* Al₂CoPt₂MnTi₂ (P-4m2): N12 volume 13.5 Å³/atom
* TaTiIr₁₀ intermetallic (Pmmm), -1% biaxial strain in the (001) plane: PET-OMat-S (machine-learned potential) volume 14.6 Å³/atom
* potassium uranium fluoride (K₂UF₆) (P-62m): LDA+U volume 14.3 Å³/atom; vs experiment: volume 15.49 Å³/atom (diffraction)
* Al₃GaSbPAs₂ (Imm2), Imm2 order with 100% unlike pairs: r²SCAN+D3(BJ) volume 23.4 Å³/atom
* palladium boride (Pd₂B) (Pnnm), -2.4% uniaxial strain along [010]: DFT (r2SCAN) volume 12.7 Å³/atom; vs experiment: unstrained Pd2B (Pnnm): volume 12.47 Å³/atom (diffraction)
* Ga₂Ir₂Fe₂NbZr (P-4m2): MACE-MPA-0 (machine-learned potential) volume 14.9 Å³/atom
* Ba2ZnO3 (P-3m1): SevenNet-0+D3(BJ) (machine-learned potential) volume 16.9 Å³/atom; vs experiment: Ba2ZnO3 (C2/c): volume 17.36 Å³/atom (diffraction)
* palladium silver sulfide (Pd₂AgS₄) (P2/m): MACE-MPA-0 (machine-learned potential) volume 19.7 Å³/atom
* manganese silicide (Mn₃Si) (Fm-3m), -0.5% biaxial strain in the (001) plane: MACE-MPA-0 (machine-learned potential) volume 10.8 Å³/atom; vs experiment: unstrained Mn3Si (Fm-3m): volume 11.71 Å³/atom (diffraction)
* niobium molybdenum lead germanide (Nb₃Mo₃PbGe) (R3), +2% uniaxial strain along [0001]: PET-OMat-S (machine-learned potential) volume 17.4 Å³/atom
* Rh10SnGe5 (Pm): DFT (r2SCAN) volume 14.4 Å³/atom
* indium aluminum phosphide (In₂Al₃P₅) (R3m), +0.75% biaxial strain in the (10-10) plane: DFT (r2SCAN) volume 22.7 Å³/atom
* Ti4CoCu8Al3 (P4/mmm), at 16 GPa: DFT-PBEsol volume 12.0 Å³/atom
* Al₄Ga₃P₆As (R3m): GFN1-xTB (tight binding) volume 22.0 Å³/atom
* hafnium zirconium nitride (HfZr₂N) (Immm): DFT-PBEsol volume 17.6 Å³/atom
* Zn₃Pb₂S₂Se₃ (Imm2): DFT-PBEsol volume 26.1 Å³/atom